{"formula": "Bi2O3", "sg": "P63mc", "xc": "r²SCAN shifted to the HSE06 gap", "calculated excess of the optical onset over the energy gap [eV]": 0.27, "E_onset (direct absorption, α = 10/μm) [eV]": 3.58, "direct optical absorption coefficient α at λ = 589 nm [per μm]": 0.00, "maximum theoretical PV efficiency for a 0.5-micrometer-thick absorber (direct absorption only) [%]": 7.2}
{"formula": "tetragonal SrAg₄In₄", "sg": "I4/m, #87", "xc": "r2SCAN", "unscreened free-carrier plasma energy ħω_p [eV]": 4.80, "smallest principal value of unscreened ħω_p [eV]": 4.22, "first (lowest) plasmon energy [eV]": 10.65, "negative of the ratio of the real to the imaginary part of the permittivity at 633 nm": 0.54, "absorptance averaged over the solar spectrum in the opaque limit [%]": 28, "visible light transmission (VLT) through a 10 nm film [%]": 16}
{"formula": "cubic La₂Fe₂O₇", "sg": "Fd3̄m, #227", "xc": "r²SCAN+U", "nearest-neighbour Fe–O distance [Å]": 1.99, "nearest-neighbour La–O distance [Å]": 2.25}
{"formula": "orthorhombic InVO₄", "sg": "Pnc2, #30", "xc": "HSE06", "calculated min. direct gap [eV]": 3.82, "calculated Eg^SOC [eV]": 3.69}
{"formula": "orthorhombic Pd₃Au₅", "sg": "Cmmm, #65", "xc": "r2SCAN", "⟨V_Bader⟩(Pd) [Å^3]": 15.2, "⟨V_Bader⟩(Au) [Å^3]": 17.2}
{"formula": "orthorhombic Sr₂Rh₂Sn", "sg": "Fdd2, #43", "xc": "r2SCAN", "total DOS at the Fermi energy calculated with SOC [per eV per atom]": 0.62}
{"formula": "monoclinic CoN₂Se₂", "sg": "C2/m, #12", "xc": "r²SCAN+rVV10", "mean atomic volume [Å3/atom]": 19.0}
{"formula": "cubic GdZn", "sg": "Pm3̄m, #221", "xc": "r2SCAN", "saturation magnetization [T]": 1.96, "spin polarization at EF [%]": 13, "experimental value": "saturation moment per atom = 3.68 μB (CsCl-type cubic, 5 K, SQUID magnetometry)"}
{"formula": "SrCoSn2", "sg": "Cmcm", "xc": "r2SCAN", "electric field gradient (EFG) Vzz at strontium nuclei [×10²¹ V/m²]": -4.23, "Sr-site field-gradient asymmetry parameter": 0.73, "magnitude of the Sr quadrupole coupling constant [MHz]": 31.2, "frequency of the uppermost Sr NQR line [MHz]": 4.97, "electric field gradient (EFG) Vzz at cobalt nuclei [×10²¹ V/m²]": -4.65, "Co-site field-gradient asymmetry parameter": 0.16}
{"formula": "monoclinic La₂Pt₂Al", "sg": "C2/c, #15", "xc": "r2SCAN", "D(EF) [per eV per atom]": 0.63}
{"formula": "Rb3Na(BO3)2", "sg": "P-3m1", "xc": "r²SCAN shifted to the HSE06 gap", "refractive index extrapolated to infinite wavelength": 1.74, "ion-clamped dielectric constant": 3.04, "index of refraction at 589 nm": 2.80, "birefringence Δn at long wavelengths": 0.357, "birefringence at 589 nm": 2.119, "E_onset (direct absorption, α = 1/μm) [eV]": 2.00}
{"formula": "tetragonal Na₂LaYF₈", "sg": "I4̄m2, #119", "xc": "HSE06", "calculated band gap [eV]": 9.12}
{"formula": "Sb4Te3Se3", "sg": "Cm", "xc": "HSE06", "calculated min. direct gap [eV]": 0.31, "calculated Eg^SOC [eV]": 0.00, "experimental value": "Sb2Se1.5Te1.5 (alloy): optical gap = 0.09 eV (optical properties)"}
{"formula": "Mg2NbN3", "sg": "C2/c", "xc": "r2SCAN", "hydrostatic pressure coefficient of the energy gap [meV/GPa]": -3.4, "calculated band gap volume deformation potential [eV]": 0.53, "calculated derivative of the smallest direct gap with respect to ln V [eV]": -0.17, "bulk modulus B [GPa]": 155}
{"formula": "monoclinic K₃PaPu₂S₆", "sg": "C2/m, #12", "xc": "r²SCAN+rVV10", "site-resolved magnetic moment (Pa) [μB]": 1.02, "site-resolved magnetic moment (Pu) [μB]": 4.98}
{"formula": "monoclinic C₆H₁₆Cu₂F₄N₂O₆P₂", "sg": "P2₁/c, #14", "xc": "r²SCAN+rVV10", "site-resolved magnetic moment (Cu) [μB]": 0.73}
{"formula": "triclinic C₂₆H₃₆N₄O₈Zn", "sg": "P1̄, #2", "xc": "HSE06", "calculated band gap [eV]": 4.31}
{"formula": "trigonal YCrUO₆", "sg": "P3̄1c, #163", "xc": "r²SCAN+U shifted to the HSE06 gap", "no(589 nm)": 2.23, "refractive index for 589 nm light polarised parallel to the c-axis": 2.04}
{"formula": "MgNi6In8", "sg": "R-3", "xc": "r2SCAN", "mean imaginary part of the interband dielectric function from 800 to 2500 nm": 18}
{"formula": "Ga5Sn", "sg": "Cmmm", "xc": "r2SCAN", "elastic tensor component C11 [GPa]": 58.8, "elastic tensor component C12 [GPa]": 50.8, "elastic tensor component C13 [GPa]": 48.8, "elastic tensor component C22 [GPa]": 73.1, "elastic tensor component C23 [GPa]": 43.2, "elastic tensor component C33 [GPa]": 79.5}
{"formula": "monoclinic YAgZn", "sg": "C2/m, #12", "xc": "r2SCAN", "L* value": 80, "redness (a*)": 4, "b* value": 9, "C* (CIELAB color)": 10}
{"formula": "monoclinic C₁₂H₄F₆", "sg": "C2/c, #15", "xc": "HSE06", "calculated band gap [eV]": 4.83}
{"formula": "Eu(BF4)2", "sg": "C2/m", "xc": "r2SCAN", "hydrostatic pressure coefficient of the energy gap [meV/GPa]": -13.0, "calculated band gap volume deformation potential [eV]": 0.63, "calculated derivative of the smallest direct gap with respect to ln V [eV]": 0.53, "d(log moment)/d(log volume)": 0.00, "bulk modulus B [GPa]": 48.9}
{"formula": "tetragonal Sc₄TiPt₅", "sg": "P4/mmm, #123", "xc": "r2SCAN", "nearest-neighbour Ti–Pt distance [Å]": 2.72, "nearest-neighbour Sc–Pt distance [Å]": 2.83}
{"formula": "monoclinic Na₂BCl₅", "sg": "Cm, #8", "xc": "r²SCAN+rVV10", "CBM effective mass [mₑ]": 13.00}
{"formula": "monoclinic EuBS₃O₁₂", "sg": "C2/c, #15", "xc": "r2SCAN", "E above hull [meV atom⁻¹]": 0.0, "E_coh [eV/atom]": 4.91, "mass per unit volume [g/cm3]": 3.43}
{"formula": "RbYbF3", "sg": "Pm-3m", "xc": "r2SCAN", "optical reflectivity R at 450 nm [%]": 8, "optical reflectivity R at 550 nm [%]": 4, "optical reflectivity R at 633 nm [%]": 3, "optical reflectivity R at 650 nm [%]": 3}
{"formula": "Rh3B2", "sg": "R-3c", "xc": "r2SCAN", "nearest-neighbour Rh–B distance [Å]": 2.08}
{"formula": "orthorhombic Th₃Tl₅", "sg": "Cmcm, #63", "xc": "r2SCAN", "average Th Bader charge [e]": 1.50, "average Tl Bader charge [e]": -0.90}
{"formula": "Ca5Ni2Sb", "sg": "I4/mcm", "xc": "r2SCAN", "Ca 3d partial density of states at the Fermi level per eV per Ca atom": 0.31, "Ni 3d partial density of states at the Fermi level per eV per Ni atom": 0.33, "Sb 5s partial density of states at the Fermi level per eV per Sb atom": 0.013, "Sb 5p partial density of states at the Fermi level per eV per Sb atom": 0.32}
{"formula": "monoclinic Rb₃SnSb₃", "sg": "Cm, #8", "xc": "r²SCAN+rVV10", "interband imaginary permittivity ε″ at 3 eV": 14, "interband imaginary permittivity ε″ at 5 eV": 5.5}
{"formula": "Mn2SnS6", "sg": "C2/m", "xc": "r²SCAN+rVV10", "electric field gradient (EFG) Vzz at manganese nuclei [×10²¹ V/m²]": -0.50, "Mn-site field-gradient asymmetry parameter": 0.88, "magnitude of the Mn quadrupole coupling constant [MHz]": 4.02, "frequency of the uppermost Mn NQR line [MHz]": 1.08, "electric field gradient (EFG) Vzz at tin nuclei [×10²¹ V/m²]": 3.43, "Sn-site field-gradient asymmetry parameter": 0.25}